GGA-PBEsol gives HfWC (P3m1) (remark: doubtful) a bulk resistivity at room temperature of 91 μΩ·cm.

Measurements on unstrained Nb0.5Ta0.5 (alloy, Im-3m) find a resistivity of 16.66 μΩ cm (300 K, drawn wire). GGA-PBEsol gives the Ta-Nb compound TaNb (Pm-3m, #221) (at the lattice parameters of TaMo) a bulk resistivity at room temperature of 11 μΩ·cm.

As measured, ZrN (Fm-3m) has a resistivity of 21 μΩ cm (fcc). r²SCAN predicts that rock-salt zirconium mononitride has a bulk resistivity at room temperature of 15 μΩ·cm.

When unstrained RuAl (Pm-3m) is measured, the resistivity is 14.3 μΩ cm (polycrystal, 300 K, van der Pauw). GGA-PBEsol predicts that B2 RuAl (Pm-3m) (+2.4% biaxial strain in the (001) plane, other dimensions held) has a bulk resistivity at room temperature of 8 μΩ·cm.

When NbC (Fm-3m) is measured, the resistivity is 19 μΩ cm. GGA-PBEsol predicts that rock-salt niobium(IV) carbide has a bulk resistivity at room temperature of 18 μΩ·cm.

GGA-PBEsol gives NiAs-type SnCu (P63/mmc) (-2.4% biaxial strain in the (0001) plane) a bulk resistivity at room temperature of 5 μΩ·cm.

In experiments on Al (Fm-3m), the resistivity is 2.8 μΩ cm (bulk). r²SCAN predicts that alpha-aluminium has a bulk resistivity at room temperature of 2 μΩ·cm.

r²SCAN gives MoTiC2 (molybdenum titanium carbide) (P-3m1, #164) a bulk resistivity at room temperature of 70 μΩ·cm.